Computed values

| Formula | Symmetry | System | experiment | Theory | Remark | Result |
|---|---|---|---|---|---|---|
| pyrochlore In₂Ru₂O₇ (110) | - | - | - | HSE06, as a correction to r²SCAN+rVV10 | a learned potential puts a cut that couldn't be used 0.33 J/m² lower; the crystal distorts in a learned potential | ionisation energy by HSE06 6.15 eV; electron affinity by HSE06 at the most stable face 4.57 eV |
| HfSb2S5 | R-3m | - | - | hybrid DFT (HSE06) | - | computed band gap 0.8 eV |
| Nb4HSe8 | P63/mmc | - | - | r²SCAN+rVV10 | - | largest atomic moment 0.44 μB; magnetisation 0.00 T; lead of parallel spins over the best other order -43.6 meV per magnetic atom |
| Pd | - | - | - | DFT (r2SCAN) | - | formation energy 0.0 eV per atom |
| Bi2O5 | C2/c | - | - | DFT (r2SCAN) | - | density 8.77 g/cm³; cohesive energy 3.42 eV/atom; states at Fermi level 0.039 per eV per atom |
| Cs2HfCl6 | Fm-3m | - | - | r²SCAN+rVV10 | - | volume 30 Å³ per atom |
| Co₂HfGe (110) | Fm3̄m | - | - | DFT (r2SCAN) | - | surface energy 2.1 J/m² |
| Ta3NbRe4 | I4/mmm | (101) surface | - | DFT (r2SCAN) | - | work function 4.1 eV |
| Rb₄Cu₈ScGa₁₁O₂₄ | P2/m | - | - | DFT (r2SCAN) | - | net magnetic moment 0.0 μB per atom |
| Cu7TiTa7TcN16 | C2/m | - | - | DFT (r2SCAN) | - | largest atomic moment 2.17 μB; magnetisation 0.00 T; lead of parallel spins over the best other order -31 meV per magnetic atom |
| ZnTaNbO₆ | P2₁2₁2 | - | - | hybrid DFT (HSE06) | - | computed least direct gap 5.12 eV |
| NaScHfSe₄ (001) | P2₁/m | - | - | DFT (r2SCAN) | - | ionization potential 3.5 eV |
| ZnAl2SnP4 | I-4 | - | - | hybrid DFT (HSE06) | - | computed least direct gap 2.18 eV |
| MgHfO₃ | Pnma | - | - | DFT (r2SCAN) | - | density 7.39 g/cm³; energy above competing phases 108 meV/atom; cohesive energy 6.68 eV/atom |
| BaPdSe | Cmcm | - | - | DFT (r2SCAN) | - | formation energy -1.4 eV per atom |
| Pt₅SnP (001) | P4/mmm | - | - | RPBE | - | adsorption energy of O by RPBE 0.29 eV; adsorption energy of OH by RPBE -0.37 eV; adsorption energy of O less that of OH by RPBE 0.66 eV |
| Sr₃Sc₂O₅Cl₂ | I4/mmm | - | - | DFT (r2SCAN) | - | density 4.19 g/cm³; energy above competing phases -2 meV/atom; cohesive energy 5.89 eV/atom |
| Ti₅Ga₂ | P2₁/m | - | - | DFT-PBEsol | - | density 5.70 g/cm³; energy above competing phases 29 meV/atom; states at Fermi level 0.77 per eV per atom |
| Ba₂Ge₂BN | Imm2 | - | - | DFT (r2SCAN) | - | volume 25 Å³ per atom |
| LuHf₂IrGeAs (001) | Pmmn | - | - | RPBE | - | adsorption energy of CO by RPBE -0.34 eV |
| Zr3O | C2/m | - | Zr3O (R-3c): volume 17.83 Å³/atom (diffraction) | DFT (r2SCAN) | - | volume 18 Å³ per atom |
| Al₂Mo₃O₁₂ | Pbcn | H in an interstitial position (Hᵢ) | - | r²SCAN, against HSE06's band edges | - | defect's acceptor level, above the valence-band top 4.77 eV; formation energy of interstitial H⁺ at the valence-band top, from H2 gas -2.19 eV |
| MgZnGa2S5 | Pm | - | - | hybrid DFT (HSE06) | - | formation energy -1.0 eV per atom |
| Co₅Ni₇ | Cmmm | - | - | DFT (r2SCAN) | - | largest atomic moment 2.03 μB; magnetisation 1.31 T; size of the spin polarisation at Fermi level 67 %; lead of parallel spins over the best other order 73 meV per magnetic atom |
| Al | P4132 | - | Al (A1 (fcc), Fm-3m): shear modulus 27.2 GPa (polycrystal); Al (Fm-3m): Young's modulus 70 GPa (bulk) | DFT-PBEsol | - | shear modulus 16 GPa; Young's modulus 46 GPa |
| MnFe₄Co₆Si | Immm | - | - | a learned potential, quasi-harmonic to first order, on a structure that the potential relaxed and DFT didn't | - | mean linear thermal expansion at 300 K by a learned potential 8.6 10⁻⁶/K; mean linear thermal expansion from 300 to 1000 K by a learned potential 9.3 10⁻⁶/K; mean Grüneisen parameter at 300 K by a learned potential 1.51; thermal pressure coefficient at 300 K by a learned potential 4.93 MPa/K; thermal expansion along a at 300 K by a learned potential 8.9 10⁻⁶/K; thermal expansion along b at 300 K by a learned potential 7.9 10⁻⁶/K |
| Ac₂MgHfSe₆ | P2₁/c | - | - | r²SCAN+rVV10 | - | bulk modulus 65 GPa |
| CdHAsTeO₆ (101̄) | P2₁ | - | - | r²SCAN+rVV10 | perhaps lowered by a distortion | surface energy 0.5 J/m² |
| Li₄CaMg₂Si₂N₆ (010) | C2/m | - | - | DFT (r2SCAN) | - | surface energy 1.2 J/m² |
| D03-ordered Fe₃Al | - | - | formation enthalpy -78 kJ/mol (assessed experimental data) | DFT (r2SCAN) | - | formation energy -0.1 eV per atom |
| Na₂Si₂O₅ | I4cm | - | Na2Si2O5 (amorphous): shear modulus 22.9 GPa, Young's modulus 60.3 GPa | DFT (r2SCAN) | - | shear modulus 17 GPa; Young's modulus 44 GPa |
| Be₂SnGe₂As₂Te | P4̄m2 | - | - | hybrid DFT (HSE06) | - | computed band gap 0.6 eV |